DFT results

| compound | space group | theory | result | lab value |
|---|---|---|---|---|
| ZnMg<sub>2</sub>S<sub>3</sub> | No. 36 | DFT (r2SCAN) | electronic permittivity by r2SCAN 4.23 | - |
| β-silicon nitride | No. 176 | hybrid DFT (HSE06) | lattice thermal conductivity along a at 300 K by the Boltzmann equation in HSE06 137.90 W/(m K); lattice thermal conductivity along b at 300 K by the Boltzmann equation in HSE06 137.90 W/(m K); lattice thermal conductivity along c at 300 K by the Boltzmann equation in HSE06 325.12 W/(m K); free path beyond which half of the heat is carried at 300 K by the Boltzmann equation in HSE06 240.2 nm; mean lattice thermal conductivity with one isotope of each element at 300 K by the Boltzmann equation in HSE06 210.89 W/(m K); share of the heat-carrying phonons' scattering that is by four-phonon collisions at 300 K by the Boltzmann equation in HSE06 1.9 % | thermal conductivity 69 W/(m K) (in the basal plane, 300 K), thermal conductivity 180 W/(m K) (along c, 300 K) |
| scandium monoselenide | No. 194 | DFT (r2SCAN) | density 4.98 g/cm³; energy above competing phases 26 meV/atom; cohesive energy 5.09 eV/atom; states at Fermi level 0.58 per eV per atom | - |
| InSc<sub>3</sub>S<sub>6</sub> | No. 146 | r2SCAN+rVV10 | density 3.45 g/cm³; energy above competing phases 41 meV/atom; cohesive energy 5.19 eV/atom | - |
| BeGeAsP | No. 9 | DFT (r2SCAN) | density 4.19 g/cm³; energy above competing phases 3 meV/atom; cohesive energy 3.77 eV/atom | - |
| Dy<sub>2</sub>GeO<sub>5</sub> | No. 15 | r2SCAN+rVV10 | shear modulus 57 GPa; Young's modulus 141 GPa | - |
| Zr<sub>2</sub>N<sub>2</sub>Se | No. 194 | DFT (r2SCAN) | net magnetic moment 0.0 μB per atom | - |
| potassium dicyanamide | No. 14 | DFT (r2SCAN) | net magnetic moment 0.0 μB per atom | - |
| (011) Li<sub>2</sub>RbBO<sub>3</sub> surface | No. 62 | r2SCAN+rVV10 | surface energy 0.6 J/m² | - |
| Al<sub>2</sub>Ba<sub>2</sub>Br | No. 194 | r2SCAN+rVV10 | density 4.01 g/cm³; energy above competing phases 13 meV/atom; cohesive energy 3.69 eV/atom; states at Fermi level 0.45 per eV per atom | - |
| NiAs-type palladium monotelluride | - | DFT (r2SCAN) | net magnetic moment 0.0 μB per atom | - |
| Ta<sub>6</sub>Mg<sub>3</sub>O<sub>11</sub> | No. 164 | r2SCAN+rVV10 | density 9.45 g/cm³; energy above competing phases 4 meV/atom; cohesive energy 7.06 eV/atom | - |